Computed values

Crystal	Symmetry	Case	measured	Method	Mean atomic volume [Å³/atom]
GaTi3N4	No. 160	-	-	r2SCAN	10
BaHgGe2O6	No. 162	-	-	r2SCAN	15
YCuNiS4	No. 2	-	-	r²SCAN+rVV10	19
Zr2RuO6	No. 29	-	-	r2SCAN	11
Hf2TiO5	No. 63	-	-	r²SCAN+U	14
cobalt difluoride (CoF2)	No. 60	-	CoF2 (P42/mnm): volume = 11.68 Å³/atom (diffraction)	r²SCAN+U	12
Sn3O5Te	P-1	-	-	r²SCAN+rVV10	16
ordered Ba0.5Sr0.5ZrO3	No. 44	-	-	r2SCAN	14
Ag2ScRuO5	No. 2	-	-	r2SCAN	14
GaGeO3	P-31m	no spin	-	r2SCAN	12
CuHgPCl	No. 10	-	-	r²SCAN+rVV10	21
Ba3La2Sb4	No. 62	-	-	r2SCAN	42
Cu2MoO3	P4mm	-	-	r2SCAN	13
CuGaGeP3	P21/c	-	-	r²SCAN+rVV10	19
Sc3Ti2Co2Pd13	P4/mmm	-	-	r2SCAN	15
Zr3O	Cmc21	-	Zr3O (R-3c): volume = 17.83 Å³/atom (diffraction)	PBEsol	17
ZnMn2(PO4)2·H2O	P21/c	-	volume = 10.78 Å³/atom (296 K, diffraction)	r²SCAN+U	11
GaTiN2	No. 156	-	-	r2SCAN	10
Ca2Ge2O6(O2)	No. 146	-	-	r2SCAN	14
Y2MgO4	No. 11	-	-	r2SCAN	13
La2YCuO5	No. 11	-	-	r2SCAN	16
magnesium thioaluminate (MgAl2S4)	No. 115	without spin polarization	MgAl2S4 (Pnma): volume = 19.10 Å³/atom (diffraction)	r²SCAN+rVV10	18
copper manganese antimonide (MnCuSb)	No. 216	-	-	r2SCAN	19
GaSiAsO5	No. 1	-	-	r²SCAN+rVV10	13